Simulation summary

Crystal, Symmetry, Case, lab value, Theory, Remark, Result
HCdSeCl, P63mc, -, -, PBEsol, -, ⟨ε∞⟩ 4.295; mean long-wavelength refractive index 2.072
copper, -, under 8 GPa pressure, Cu (Fm-3m) at ambient pressure: volume = 11.81 Å³/atom (diffraction), PBEsol, -, mean atomic volume 10.9 Å³ per atom
SnBr2, P-3m1, -, -, LDA, -, K0 21 GPa
gallium bismuthide, P63mc, with the lattice vectors of GaSb, -, PBEsol, -, avg. NN distance rNN 2.644 Å; average Bi-site bond length (4 nearest neighbors) 2.646 Å
Mn6RuPdN2, P4/mmm, -0.75% biaxial strain in the (001) plane, -, PBE, doubtful, mean atomic volume 11.6 Å³ per atom
CaRuO2S, P4/mmm, -, -, PBE, doubtful, total magnetic moment per atom 0.13 μB/atom
TeBr2, P42/mnm, on the lattice of TeI2, -, r2SCAN+D3(BJ), -, theoretical Eg^dir 0.527 eV
ordered ZrS1.25Te0.75, Pm, -, -, PBE+D3(BJ), -, "near-Fermi-level density of states (DOS, window half-width ≈ 0.4 eV) 0.195 states/eV per atom"